{"compound": "AuZr2", "space_group": "I4/mmm", "method": "LDA", "lowest q = 0 optical phonon frequency ν_opt (minus sign if imaginary) [cm-1]": 94.89}
{"compound": "cubic tungstia", "method": "GW (G₀W₀@LDA)", "calculated band gap Eg [eV]": 1.22, "experiment": "WO3 (phase not stated): band gap = 2.8 eV (indirect, approximate)"}
{"compound": "tetragonal Na₄BaN₂", "space_group": "I4₁/amd", "method": "PBE", "V/N [Å³/atom]": 22.4}
{"compound": "orthorhombic ordered W₀.₅Mo₀.₅PI", "space_group": "Pmc2₁", "system": "at 4 GPa", "method": "LDA", "density of states within about 0.4 eV of the Fermi energy [states/eV per atom]": 0.578}
{"compound": "thortveitite-type indium pyrosilicate", "system": "ε_biax = +2% in the (001) plane", "method": "PBEsol", "V/N [Å³/atom]": 12.3, "experiment": "unstrained In2Si2O7 (C2/m): volume = 11.89 Å³/atom (300 K, diffraction)"}
{"compound": "zeta-diniobium pentoxide", "system": "[010] axis strained uniaxially by +1%", "method": "PBE", "me* [m₀]": 1.20, "experiment": "Nb2O5 (α): electron mass = 4 m_e (oxygen-deficient, n-type, Seebeck effect)"}
{"compound": "rhombohedral strontium yttrium ruthenate (Sr₂YRuO₆)", "space_group": "R3̄", "method": "PBEsol", "net magnetic moment μ [μB/atom]": 0.30}
{"compound": "orthorhombic CoNi₃Si₂", "space_group": "Pmc2₁", "system": "shear strain of +4.5% between the [100] and [010] directions", "method": "r²SCAN", "density of states within about 0.4 eV of the Fermi energy [states/eV per atom]": 0.495, "strain energy [meV/atom]": 6.322, "shear stress component [GPa]": 4.165}
{"compound": "rhombohedral MnCoNi₆", "space_group": "R3̄m", "system": "at 8 GPa", "method": "LDA", "net magnetic moment μ [μB/atom]": 0.88}
{"compound": "monoclinic ordered In₀.₅GaAl₀.₅O₃", "space_group": "Cm", "system": "ε_biax = -1% in the (010) plane", "method": "PBE", "calculated band gap Eg [eV]": 2.20}
{"compound": "monoclinic TaGeSi", "space_group": "Cm", "method": "MACE-MPA-0 (machine-learned potential)", "V/N [Å³/atom]": 15.6}
{"compound": "rhombohedral KBaI₃", "space_group": "R3̄", "method": "PBEsol+D3", "remark": "doubtful: it includes the strain energy of another functional's geometry", "heat of formation [eV atom⁻¹]": -1.92}
{"compound": "rhombohedral ordered In₁.₅Ga₀.₅O₃", "space_group": "R3", "system": "ε_biax = +2% in the (0001) plane", "method": "PBEsol", "me* [m₀]": 0.15}
{"compound": "Ti2Ru4IrAl3", "space_group": "P4mm", "method": "SevenNet-0 (machine-learned potential)", "elastic modulus C44 [GPa]": 68.39}
{"compound": "cubic dimagnesium plumbide (Mg₂Pb)", "space_group": "Fm3̄m", "system": "at 2 GPa", "method": "PET-OMat-S (machine-learned potential)", "V/N [Å³/atom]": 26.1, "experiment": "Mg2Pb (Fm-3m) at ambient pressure: volume = 26.38 Å³/atom (293 K, diffraction)"}
{"compound": "tetragonal ordered Zr₀.₅Ti₀.₅N", "space_group": "P4/mmm", "method": "r²SCAN", "elastic modulus C13 [GPa]": 117.7, "elastic modulus C33 [GPa]": 585.6, "elastic modulus C44 [GPa]": 143.2, "VRH Poisson's ratio": 0.238, "longitudinal wave velocity of the polycrystalline aggregate [km/s]": 8.883, "S-wave velocity of the polycrystalline material [km/s]": 5.207}
{"compound": "rhombohedral ordered In₀.₅Ga₀.₅As₀.₅Sb₀.₅", "space_group": "R3m", "method": "PBE", "heat of formation [eV atom⁻¹]": -0.13}
{"compound": "orthorhombic HfGe₂SiO₈", "space_group": "Pmmm", "system": "[001] axis strained uniaxially by +0.5%", "method": "SevenNet-0 (machine-learned potential)", "strain energy [meV/atom]": 0.326, "σ (uniaxial, tension positive) [GPa]": 2.066}
{"compound": "WMoP2Br2", "space_group": "P-6m2", "method": "LDA", "remark": "doubtful: it includes the strain energy of another functional's geometry", "heat of formation [eV atom⁻¹]": -0.18}
{"compound": "rhombohedral Ti₄Y₂O₉", "space_group": "R3", "method": "PBEsol", "calculated band gap Eg [eV]": 0.00}
{"compound": "rhombohedral PbSi₅N₈", "space_group": "R3̄m", "method": "WC", "remark": "doubtful: it includes the strain energy of another functional's geometry", "heat of formation [eV atom⁻¹]": -0.53}
{"compound": "VMoC", "space_group": "P3m1", "method": "rev-vdW-DF2", "V/N [Å³/atom]": 11.7}
{"compound": "GaAl3O6", "space_group": "Cm", "system": "-0.8% uniaxial strain along [001]", "method": "PBEsol", "V/N [Å³/atom]": 9.7}
{"compound": "trigonal GaAl₂N₃", "space_group": "P3m1", "system": "ε_biax = -2% in the (0001) plane", "method": "PET-MAD-S 1.6+D3(BJ) (machine-learned potential)", "V/N [Å³/atom]": 10.3}